Calculated properties

According to HSE06, Ag2B2S3Se in C2 (C2 order with 54% unlike pairs) (remark: doubtful: a label or description may not fit the structure that was computed) has a calculated energy band gap of 2.77 eV. At the GGA-PBEsol level, hexagonal IrMn3 in P6_3/mmc (2 GPa) shows a calculated energy band gap of 0.00 eV. When IrMn3 (L12 (AuCu3 type), Pm-3m) at ambient pressure is measured, the band gap is 0 eV (metallic, no gap). According to AM05, tetragonal Al3Ag4 in I4mm (ε_biax = +1.2% in the (001) plane) has a calculated energy band gap of 0.00 eV. According to vdW-DF3-opt2, monoclinic Al3Ga3Sb2PAs3 in Cm (ε_[100] = +1.5%, uniaxial) has a calculated energy band gap of 0.86 eV. At the HSE06 level, LaNi4Ag in F-43m (on the lattice of LaPt4Ag) shows a calculated energy band gap of 0.00 eV. According to WC, monoclinic SnK2SeTe in P2_1/m (ε_[010] = +2.25%, uniaxial) has a calculated energy band gap of 0.77 eV. According to HISS, Sc4TiCd5 in P4/mmm has a calculated energy band gap of 0.00 eV. According to rSCAN, orthorhombic CTe2 in Pbcn (1 GPa) has a calculated energy band gap of 0.58 eV. According to HSE06, cubic BiMg6SbN in F-43m (ε_biax = +2% in the (001) plane) has a calculated energy band gap of 0.00 eV. According to B3LYP, triclinic HgZnCd4S6 in P1 has a calculated energy band gap of 2.19 eV. At the HSE06+D3 level, bcc Ar in Im-3m (at 4 GPa) shows a calculated energy band gap of 10.83 eV. Experiment gives Ar (Fm-3m) at ambient pressure an optical gap of 12.06 eV (n=1 exciton in vacuum-ultraviolet absorption). At the rev-vdW-DF2 level, 2H-WS2 in P6_3/mmc ([11-20]–[1-100] shear strain: +2.4%) shows a calculated energy band gap of 1.06 eV. As measured, unstrained WS2 (P63/mmc) has a band gap of 1.4 eV (indirect, bulk). At the r2SCAN0 level, trigonal Ag2Mg2Sr3As4 in P-3m1 shows a calculated energy band gap of 1.68 eV. According to r²SCAN, a sheet of PbFI has a calculated energy band gap of 2.74 eV. According to mTASK, rhombohedral InAu2RhLa4 in R-3m (4.5 GPa) has a calculated energy band gap of 0.00 eV. According to optB88-vdW, orthorhombic Hg2Cd2MgTe5 in Imm2 has a calculated energy band gap of 0.36 eV.